DFT results

* (001)-oriented tetragonal spinel CuCr2O4 surface: r2SCAN meta-GGA (remark: may be polar) surface energy γ 1.26 J m⁻²
* LiHgAsO4 (I-4): HSE06 hybrid DFT theoretical band gap 3.35 eV
* Ca3ZrSi2O9 (P2_1/c): r2SCAN meta-GGA crystal density 3.49 g/cm^3, formation energy with respect to competing phases -7 meV/atom, cohesion energy 6.52 eV per atom; vs lab value: density = 3.48 g/cm³ (baghdadite, single crystal, natural, about 11% Ti on Zr site, X-ray density)
* rock salt CeO, without spin polarization: r2SCAN meta-GGA crystal density 8.46 g/cm^3, cohesion energy 6.47 eV per atom, total density of states (TDOS) at EF 0.935 per eV per atom; vs lab value: CeO (Fm-3m): density = 7.9 g/cm³
* Rh2InSi (Pmmn): r2SCAN meta-GGA crystal density 8.80 g/cm^3, formation energy with respect to competing phases 16 meV/atom, cohesion energy 5.16 eV per atom, total density of states (TDOS) at EF 0.30 per eV per atom
* ZrP2Se6 (R3): HSE06 hybrid DFT theoretical band gap 2.44 eV
* Sr2NiNbO6 (Fm-3m): r2SCAN meta-GGA (remark: the magnetic order is undecided) largest atomic magnetic moment 0.99 μB, spontaneous magnetization 0.00 T, magnitude of the spin polarisation P at the Fermi energy 0.00 %, E(lowest non-FM order) − E(FM) -2 meV per magnetic atom
* (0001)-oriented KSrCl3 surface (R-3): r2SCAN+rVV10 surface energy γ 0.22 J m⁻²
* (0001)-oriented Ta2Al4C5 surface (R-3m): r2SCAN meta-GGA electron work function 3.67 eV
* NaCl-type BaPo: r2SCAN meta-GGA V/N 46.7 A^3/atom
* Sc2V2O7 (C2/m): r2SCAN+U largest atomic magnetic moment 0.83 μB, spontaneous magnetization 0.17 T, E(lowest non-FM order) − E(FM) 1 meV per magnetic atom
* brucite Mg(OH)2 (P-3m1): the RPA on the volume (on r2SCAN's orbitals) volume in the random-phase approximation 8.08 A^3/atom; vs lab value: volume = 8.15 Å³/atom (diffraction)
* Ni4Pt5 (C2/m): r2SCAN meta-GGA V/N 13.4 A^3/atom
* Mg2Ru2O7 (I4122), (101) surface: r2SCAN meta-GGA (remark: may be polar) surface energy γ 1.13 J m⁻²
* (01-12)-oriented Si3Te2S surface (P-3m1): r2SCAN+rVV10 surface energy γ 0.10 J m⁻²
* (010)-oriented BiNb2O6F surface (Imma): r2SCAN meta-GGA (remark: perhaps lowered by a distortion) surface energy γ 0.56 J m⁻²